First-principles data

compound; space group; theory; volume [Å³/atom]; lab value
Zn2AlSbSe2; No. 44; HSE06; 25.2; -
SnIr2Te4; No. 227; r2SCAN+rVV10; 27.8; -
PtScTe4; P-3m1; rev-vdW-DF2; 27.2; -
SnS; No. 146; r2SCAN; 28.1; SnS (Pnma): volume = 24.31 Å³/atom (diffraction)
Cs2LuF5; No. 44; r2SCAN; 19.8; -
Zr2NiSi2; I4/mmm; r2SCAN; 17.4; -
NaCu6Se4; No. 166; r2SCAN+rVV10; 17.3; -
Ba3In2WO9; No. 164; r2SCAN; 14.5; -
SrAl2Se4; No. 97; r2SCAN; 27.0; -
Si10O19; No. 1; r2SCAN; 14.6; -
PtI2; No. 12; r2SCAN+D4; 34.8; -
NaBeF3; No. 15; r2SCAN+rVV10; 10.8; -
Cs2OsWO8; I-42m; r2SCAN; 21.0; -
LaBiO2Te; No. 141; r2SCAN+rVV10; 21.0; -
TlLuSi2O7; C2; r2SCAN; 12.7; -
NaN3; No. 119; r2SCAN; 18.8; -